Simulation summary

| Formula | Symmetry | System | Method | Remark | Result | measured |
|---|---|---|---|---|---|---|
| Ga2Al3P3N2 | R3m | - | HSE06 | - | calculated smallest direct gap 0.253 eV | - |
| orthorhombic ordered Sn0.25Si0.75 | Pmmn, no. 59 | -1.5% uniaxial strain along [010] | LDA | - | calculated smallest direct gap 0.319 eV | - |
| trigonal Ca2BaTe3 | P-3m1, no. 164 | on the lattice of Ca2PbTe3 | DD-r2SCANH | - | calculated smallest direct gap 3.227 eV | - |
| tetragonal Sc2SiO5 | I4_1/amd, no. 141 | - | HISS+SOC | - | calculated smallest direct gap 5.575 eV | - |
| trigonal B7AlN8 | P3m1, no. 156 | - | HSE06 | - | calculated smallest direct gap 6.095 eV | - |
| orthorhombic ordered In0.8Al0.2P0.2As0.8 | Imm2, no. 44 | +3% uniaxial strain along [100] | HSEsol | - | calculated smallest direct gap 0.882 eV; total energy per atom referenced to zero strain 6.472 meV/atom; uniaxial stress (tension positive) 2.633 GPa | - |
| hexagonal Zn4InGaO7 | P6_3/mmc, no. 194 | +2.4% biaxial strain in the (0001) plane | HSE06 | - | calculated smallest direct gap 2.721 eV | - |
| trigonal CdAs2O6 | P-31m, no. 162 | on the lattice of MgAs2O6 | LDA | - | calculated smallest direct gap 3.529 eV | - |
| rhombohedral ScIn3S6 | R3, no. 146 | - | LDA | - | calculated smallest direct gap 1.286 eV | - |
| tetragonal KNaCdSe2 | I-4m2, no. 119 | - | DD-r2SCANH+SOC | - | calculated smallest direct gap 2.583 eV | - |
| C6H4ClNO2 | P1 | at 4 GPa | r2SCANh | - | calculated smallest direct gap 4.053 eV | - |
| Cu4Zn2Sn2Se7S | P1 | - | HSEsol | - | calculated smallest direct gap 0.664 eV | - |
| zinc-blende BN | - | -1.5% uniaxial strain along [111] | PBE0-1/3 | - | calculated smallest direct gap 12.04 eV | BN (hexagonal (h-BN), P63/mmc): smallest direct gap = 6.45 eV (film, doped, 300 K, photocurrent excitation spectroscopy) |
| monoclinic Al4N3P | Cm, no. 8 | - | HSE06 | - | calculated smallest direct gap 1.292 eV | - |
| orthorhombic CsMgAuS2 | Cmme, no. 67 | - | r2SCAN+SOC | - | calculated smallest direct gap 2.335 eV | - |
| monoclinic Sc2CuAgSn2S6 | Cm, no. 8 | +2% uniaxial strain along [100] | LDA+U | - | calculated smallest direct gap 1.270 eV | - |
| trigonal CaMg2PAs | P3m1, no. 156 | - | evGW0@r2SCAN | - | calculated smallest direct gap 3.247 eV | - |
| Ca2TaNO3 | Cmcm | - | GW (G₀W₀@r2SCAN) | - | calculated smallest direct gap 2.159 eV | - |
| orthorhombic HfSnS4 | Cmmm, no. 65 | - | HSE06 | doubtful | calculated smallest direct gap 0.299 eV | - |
| trigonal ordered WS1.5Te0.5 | P3m1, no. 156 | +2% uniaxial strain along [11-20] | HSE06+D3(BJ) | - | calculated smallest direct gap 1.233 eV | - |
| trigonal AgTlGeF6 | P312, no. 149 | -4.5% biaxial strain in the (0001) plane, other dimensions held | DD-r2SCANH | - | calculated smallest direct gap 7.626 eV | - |
| orthorhombic TiSiC2 | Pmc2_1, no. 26 | - | B3LYP | - | calculated smallest direct gap 1.901 eV | - |
| ZrCoAs | F-43m | +1.2% biaxial strain in the (001) plane | PBEsol | - | calculated smallest direct gap 1.918 eV | - |
| cubic Ba2AuP | Fm-3m, no. 225 | -0.75% biaxial strain in the (111) plane | HISS+SOC | - | calculated smallest direct gap 1.388 eV | - |
| ZrO2 | P42/nmc | - | mBJ | - | calculated smallest direct gap 5.069 eV | ZrO2 (tetragonal, P42/nmc): smallest direct gap = 5.87 eV (film, nanostructure, 5 nm layers in Al2O3 nanolaminate, Al2O3 absorption subtracted, optical transmission and reflection) |
| rhombohedral LiIrSe2 | R-3m, no. 166 | on the lattice of LiIrS2 | DSH | - | calculated smallest direct gap 1.958 eV | - |
| tetragonal LaAsO4 | I4_1/amd, no. 141 | - | PBEsol0 | - | calculated smallest direct gap 6.779 eV | - |
| spinel Mg2SiO4 | - | +3% uniaxial strain along [111] | WC | - | calculated smallest direct gap 4.782 eV | unstrained Mg2SiO4 (forsterite, Pnma): band gap = 8.4 eV (single crystal) |
| Na2CdSiSe4 | I-42m | - | PBEsol+D4 | - | calculated smallest direct gap 1.902 eV | - |
| wurtzite AlN | P6_3mc, no. 186 | -3.6% biaxial strain in the (10-10) plane | TPSSh | - | calculated smallest direct gap 5.294 eV | unstrained AlN (2H, P63mc): band gap = 6.2 eV (300 K) |
| Al2S3 | R-3 | - | sX-LDA | - | calculated smallest direct gap 2.865 eV | Al2S3 (α, P61): band gap = 4.1 eV (300 K) |
| rhombohedral Y2Sc3In2N7 | R3m, no. 160 | -4.5% biaxial strain in the (0001) plane, other dimensions held | HSE06 | - | calculated smallest direct gap 1.933 eV; total energy per atom referenced to zero strain 87.09 meV/atom; average in-plane stress (tensile positive) -27.26 GPa | - |